DFT results

1. IrHf in #123, fixed NbIr cell: r2SCAN meta-GGA (remark: without LO-TO splitting) top optical phonon 162 cm-1
2. Li2BaTiO4 in I-42m: DFT (PBEsol) energy of formation -2.71 eV/atom
3. RuSi (ruthenium monosilicide) in #63: PBEsol+DMFT largest lasting moment of a d shell in the paramagnet 0.122 μB, largest instantaneous moment of a d shell 1.454 μB, mass enhancement of the quasiparticles 1.184
4. K2Cd2STe2 in C2/m: r²SCAN+D4 (remark: doubtful: it includes the strain energy of another functional's geometry) energy of formation -0.97 eV/atom
5. L12 MnNi3 in Pm-3m, -2% uniaxial strain along [110]: r2SCAN meta-GGA lowest optical phonon at the zone centre (negative if imaginary) 214.9 cm⁻¹
6. Hf₂SiO in #194: HSE12s+SOC volume 14.5 Å³/atom
7. Ni₂LiP₂ in #139, +4.5% (001) biaxial strain: DFT (PBEsol) (remark: without LO-TO splitting) top optical phonon 452 cm-1
8. Ba₂KSbO₅ in #71: HSE06 hybrid DFT calculated smallest direct gap 4.246 eV
9. InPt₂F₈ in #12, +1% (010) biaxial strain: PET-OMat-S (machine-learned potential) energy relative to the unstrained cell 0.867 meV/atom, mean in-plane stress, positive in tension 0.847 GPa
10. Cd₃Ca₂SrSe₆ in #5: r2SCAN meta-GGA mean distance from Ca to its 6 nearest neighbours 2.959 Å, mean distance from Cd to its 6 nearest neighbours 2.894 Å
11. CsCl-type ZrRu: HSEsol calculated band gap 0.00 eV
12. SnCa in #63: DFT-LDA (remark: without LO-TO splitting) top optical phonon 190 cm-1
13. Ca3Si5 in P-62m: PET-OMAD-S (machine-learned potential) shear modulus (Hill average) 43.62 GPa, Young's modulus (Hill average) 101.8 GPa, elastic constant C11 109.0 GPa, elastic constant C12 12.30 GPa, elastic constant C13 28.23 GPa, elastic constant C33 104.5 GPa
14. ZnMg₅ in #155: DFT (PBEsol) density of states within about 0.2 eV of the Fermi level 0.326 states/eV per atom, Drude plasma energy (mean over directions) 6.688 eV, Drude plasma energy (in the basal plane) 6.395 eV, Drude plasma energy (along c) 7.237 eV, resistivity times mean free path, ρλ (mean over directions) 11.75 10⁻¹⁶ Ω m², resistivity times mean free path, ρλ (in the basal plane) 12.61 10⁻¹⁶ Ω m²
15. θ-Al2Cu in I4/mcm: DFT-LDA energy of formation -0.19 eV/atom; vs lab value: formation enthalpy = -9.75 kcal/mol (298 K)
16. AlPO4 in I-4: r2SCAN meta-GGA density 2.186 g/cm³, mean distance to the nearest neighbour 1.559 Å, lattice constant a 5.008 Å, lattice constant c 7.386 Å, mean distance from the O site to its 2 nearest neighbours 1.630 Å; vs lab value: a = 4.85, c = 6.6 Å (diffraction); AlPO4 (P3121): density = 2.57 g/cm³ (printed as specific gravity)